Calculated properties

With PBEsol, we obtain for Pr3InN (space group Pm-3m) (-1.6% biaxial strain in the (001) plane) a crystallographic density Dx of 8.192 g/cm3, an avg. NN distance rNN of 2.598 angstrom, a minimum distance from Pr to its nearest neighbors of 2.387 angstrom, a maximum distance from Pr to its first-shell neighbors of 2.454 angstrom and a relative change in the (001) interplanar spacing of 1.161 %.

With PET-OMat-S (machine-learned potential), we obtain for hexagonal KS (dipotassium disulfide) (space group P-62m) a V/N of 31.5 Å^3/atom.

Calculations on V2Te3 (space group R-3) (+2% biaxial strain in the (0001) plane, other dimensions held) with LDA yield a net magnetization of 0.80 Bohr magnetons per atom.

Calculations on TiMoTe4 (space group P-6m2) with rev-vdW-DF2 yield a formation energy from the elements of -0.42 eV/atom.

With PBEsol, we obtain for trigonal magnesium cadmium mercury sulfide (MgCdHgS3) (space group P3m1) a calculated Eg^dir of 0.693 eV.

With r2SCAN, we obtain for gamma-CuTi-type TiAg (biaxially strained by +0.8% in the (110) plane) a density of states within about 0.2 eV of the Fermi energy of 0.411 states/eV per atom, a Fermi-surface average of vF of 4.223 10⁵ m/s, a strain energy Es of 0.655 meV atom⁻¹ and an average in-plane stress (σxx + σyy)/2 (tensile > 0) of 0.803 GPa.

With PBE, we obtain for hexagonal Sc2H3P3O9 (space group P63/m) (+3.6% biaxial strain parallel to (0001), zero out-of-plane strain) a calculated band gap Eg of 4.53 eV.

Calculations on Sn3S4Se2 (space group P3m1) (+1.2% biaxial strain in the (0001) plane) with PBE+D3(BJ) yield a relative change in the (0001) interplanar spacing of -1.218 %.

Calculations on TaWN2 (space group Pmm2) (+0.75% biaxial strain in the (001) plane) with r2SCAN yield a maximum distance from W to its first-shell neighbors of 2.227 angstrom and a relative change in the (001) interplanar spacing of -0.424 %.

Calculations on tetragonal lead niobium tin oxide (Pb2NbSnO6) (space group P4/mmm) (at 15 GPa) with PBE yield an a-axis length of 4.014 angstrom, a lattice constant c of 7.980 angstrom, a crystallographic density Dx of 9.324 g/cm3, an avg. NN distance rNN of 2.155 angstrom and an average nearest-neighbor distance at the 6-coordinate Nb site of 1.990 angstrom.

Calculations on c-boron nitride (biaxially strained by -2% in the (001) plane) with PBE yield a min. optical phonon freq. at Γ (imag. as negative) of 1057 cm⁻¹, a direction-averaged optical dielectric constant of 4.588, an isotropically averaged refractive index n(λ → ∞) of 2.142 and a ne − no of 0.033. Experimentally, unstrained BN (F-43m) has an electronic permittivity of 4.5 and a refractive index of 2.1 (300 K, infrared). Experimentally, unstrained BN (hexagonal layered (hBN), P63/mmc) has a size of the birefringence of 0.9 (single crystal, at 250 nm, optically negative, imaging spectroscopic ellipsometry).

Calculations on monoclinic tungsten ruthenium silicide (WRuSi4) (space group C2/m) with PBE yield a density of states within about 0.2 eV of the Fermi energy of 0.332 states/eV per atom.

With PBE, we obtain for MnCoNi2 (space group Pmmm) (on the lattice of MnCoPt2) an avg. NN distance rNN of 2.626 angstrom and an average nearest-neighbor distance at the 12-coordinate Ni site of 2.705 angstrom.

With GFN1-xTB (tight binding), we obtain for tetragonal ordered Sn0.25Si0.75 (space group P-4m2) a V/N of 24.1 Å^3/atom.

Calculations on trigonal Ba3O2Se (space group P-3m1) with r2SCAN yield a formation energy from the elements of -2.56 eV/atom.

Calculations on monoclinic Ge8Si7C (space group Cm) (-2.4% uniaxial deformation along [001]) with LDA yield a V/N of 19.2 Å^3/atom.

With rev-vdW-DF2, we obtain for PbGeO2 (space group Cm) (at 8 GPa) a maximum distance from Ge to its first-shell neighbors of 1.976 angstrom and a relative volume variation of -15.48 %.

With r2SCAN, we obtain for a 2D sheet of HfSe2 (hafnium(IV) selenide) (at the lattice parameters of HfS2) an ionization potential (IP) of 5.57 eV.

Calculations on orthorhombic CaTeO4 (calcium tellurate) (space group Cmcm) with r2SCAN yield a V/N of 15.3 Å^3/atom. Experiment gives CaTeO4 (Pna21) a volume of 16.87 Å³/atom (293 K, diffraction).

With PBE, we obtain for VO2 (space group I41/amd) (at 3 GPa) a V/N of 10.8 Å^3/atom. Experimentally, VO2 (P21/c) at ambient pressure has a volume of 9.84 Å³/atom (diffraction).

Calculations on alpha-elemental tin (space group Fd-3m) with PET-OMat-S (machine-learned potential) yield a Vickers hardness (empirical model) of 2.653 GPa, a vL (polycrystal) of 3.271 km/s, a speed of sound (shear waves, polycrystal) of 1.812 km/s and a θD from elastic constants of 180.6 K. When it is measured, the Debye temperature is 210 K (gray, calorimetric, low-temperature limit). When Sn (I41/amd) is measured, the Vickers hardness is 7 kgf/mm² (microhardness), the longitudinal speed of sound is 3.32 km/s (polycrystal, 295 K) and the transverse speed of sound is 1.67 km/s (293 K, isotropic solid).

Calculations on cubic ScInSn intermetallic (space group F-43m) with r2SCAN yield a density of states within about 0.2 eV of the Fermi energy of 0.967 states/eV per atom and a Fermi-surface average of vF of 4.340 10⁵ m/s.

With r2SCAN, we obtain for rhombohedral tin platinum sulfide (Sn3PtS8) (space group R-3m) (+1.6% biaxial strain parallel to (0001), zero out-of-plane strain) a calculated Eg^dir of 1.333 eV.

With PBE, we obtain for tetragonal AlRh2 intermetallic (space group I4/mmm) (remark: without LO-TO splitting) a highest Γ-point phonon frequency of 335 cm⁻¹.

With LDA, we obtain for rhombohedral AgCrSeTe (space group R3m) (at 2 GPa) a net magnetization of 0.75 Bohr magnetons per atom.

With PBEsol, we obtain for cubic cobalt ruthenium silicide (CoRu3Si8) (space group Pm-3m) a min. optical phonon freq. at Γ (imag. as negative) of -73.45 cm⁻¹.

With PBE, we obtain for rhombohedral NaYAsBr (space group R3m) (biaxially strained by -2% in the (0001) plane) a strain energy Es of 5.665 meV atom⁻¹ and an average in-plane stress (σxx + σyy)/2 (tensile > 0) of -1.674 GPa.

With SevenNet-0 (machine-learned potential), we obtain for rhombohedral ordered Zr0.5Ti0.5N (space group R-3m) (biaxially strained by -2.4% in the (0001) plane) a strain energy Es of 12.76 meV atom⁻¹ and an average in-plane stress (σxx + σyy)/2 (tensile > 0) of -8.014 GPa.

Calculations on monoclinic ordered Hg0.5Zn0.5S (space group P2) with PBEsol yield a harmonic average of the effective mass of holes over crystal directions of 0.761 m_0.

Calculations on cubic vanadium nickel silicide (VNiSi) (space group F-43m) with HSEsol yield a net magnetization of 0.33 Bohr magnetons per atom.

Calculations on tetragonal europium palladium platinum arsenide (EuPdPtAs2) (space group P4/nmm) (biaxially strained by -1.5% in the (001) plane) with PBE yield a net magnetization of 1.36 Bohr magnetons per atom.

Calculations on hexagonal AlP (aluminum monophosphide) (space group P63/mmc) with PET-OMat-S (machine-learned potential) yield a V/N of 19.9 Å^3/atom.